Computed values

CaTi2O5 [C2/m] | r2SCAN meta-GGA | volume 11.3 Å³ per atom
PdVF6 [P-1] | r2SCAN+U | largest atomic moment 1.41 μB | magnetisation 0.00 T | lead of parallel spins over the best other order -41 meV per magnetic atom
CoRu2O4 [Fd-3m] | r2SCAN+U | energy of formation -1.08 eV per atom
CaReMnB6 [Imm2] | DFT (PBE) | net moment 0.00 μB per atom
Cs2MnGeF6 [Amm2] | r2SCAN+rVV10 | calculated band gap 3.84 eV
T′-lanthanum cuprate [I4/mmm] | r2SCAN meta-GGA | energy of formation -2.87 eV per atom
VMoReB6 [P3m1] | r2SCAN meta-GGA | bulk modulus 312 GPa
BiSb3Te3 [R3m] | r2SCAN+rVV10 | density 6.90 g/cm³ | energy above competing phases 11 meV/atom | cohesive energy 2.77 eV/atom
rubidium cobalt trichloride [P63/mmc] | r2SCAN+U+rVV10 | energy of formation -1.57 eV per atom
ScZrN2 [R-3m] | r2SCAN meta-GGA | bulk modulus 237 GPa
EuNiPt [P63/mmc] | DFT (PBE) | largest atomic moment 6.64 μB | magnetisation 1.28 T | size of the spin polarisation at Fermi level 81 % | lead of parallel spins over the best other order 3 meV per magnetic atom
Lu3BO6 [Cmc21] | DFT (PBE) | volume 11.8 Å³ per atom
KPrO2 [R-3m] | r2SCAN meta-GGA (remark: 4f moments left out) | net moment 0.00 μB per atom
MgPdF6 [R-3] | r2SCAN meta-GGA | energy of formation -2.36 eV per atom
Ni3Fe3O8 [Imm2], transition: Curie | r2SCAN+U fit to orders, Monte Carlo | Curie temperature by the fit to orders 700 K
VF2 [Pbcn] | r2SCAN+U+rVV10 | energy of formation -2.99 eV per atom
InTe2O5F [C2221] | r2SCAN meta-GGA | net moment 0.00 μB per atom
Y3Mn5O12 [Pm] | r2SCAN meta-GGA (remark: the magnetic order is undecided) | net moment 0.20 μB per atom
rubidium monoxide [P-3m1] | r2SCAN+rVV10 | volume 28.0 Å³ per atom [experiment: Rb2O (Fm-3m): volume 25.52 Å³/atom (diffraction)]
CaGeN2 [R-3m] | DFT (PBE) | energy of formation -0.32 eV per atom
KInSe2 [I-42d] | r2SCAN+rVV10 | net moment 0.00 μB per atom
KZnP [P63/mmc] | an optimally tuned hybrid with spin-orbit coupling | calculated band gap 1.96 eV
YFeS2 [I4122] | r2SCAN meta-GGA | energy of formation -1.46 eV per atom
Lu3Rh2In3Sn [P-6] | DFT (PBE) | net moment 0.00 μB per atom